First-principles data

Formula & Symmetry & System & experimental value & Functional & Remark & Electron affinity χ [eV] \\
\hline
ordered In$_{0.8}$Ga$_{0.2}$P$_{0.8}$As$_{0.2}$(100) & I$\bar{4}$m2, tetragonal & 6.2 Å slab & - & vdW-DF2 & - & 4.93 \\
zinc aluminum selenide (ZnAl$_{2}$Se$_{4}$) & I$\bar{4}$2m, tetragonal & (101) surface plane, 4.9 Å slab & - & sX-LDA & - & 5.06 \\
orthorhombic germanium monosulfide & Pnma, orthorhombic & two-dimensional (2D) nanosheet, N = 2 layers & GeS (Pnma): electron affinity 4.11 eV (photoemission ionisation energy minus band gap) & DFT (LDA) & - & 3.81 \\
Cu$_{2}$S$_{3}$SiTeZn(010) & Cm, monoclinic & 3.8 Å slab & - & DFT-PBEsol & - & 3.88 \\
Br$_{2}$ClCs$_{3}$(10$\bar{1}$0) & P$\bar{3}$m1, trigonal & 8.7 Å slab & - & DFT (r2SCAN) & - & 1.28 \\
Br$_{5}$InNa$_{4}$(100) & I4/m, tetragonal & 14.4 Å slab & - & N12 & - & 1.76 \\
Bi$_{2}$GeS$_{4}$ & R$\bar{3}$m, rhombohedral & two-dimensional (2D) nanosheet, N = 2 layers & - & rVV10 & - & 5.37 \\
CsNa2F3 & Immm & (010) surface, 11.4 Å film & - & r2SCAN+SOC & - & 0.55 \\
AuCl$_{4}$K$_{5}$(010) & C2/m, monoclinic & 6.7 Å slab & - & DFT (r2SCAN) & - & 1.22 \\
La$_{2}$O$_{6}$ScTi(010) & P2$_{1}$/c, monoclinic & 8.5 Å slab & - & HSEsol & doubtful: this k-mesh is coarse for a metal & 1.76 \\
CdPb$_{3}$SeTe$_{3}$(010) & Amm2, orthorhombic & 8.8 Å slab & - & DFT-PBEsol & - & 3.81 \\
HgS$_{3}$Zn$_{2}$(110) & Cmc2$_{1}$, orthorhombic & 7.6 Å slab & - & r2SCAN+D4 & - & 4.04 \\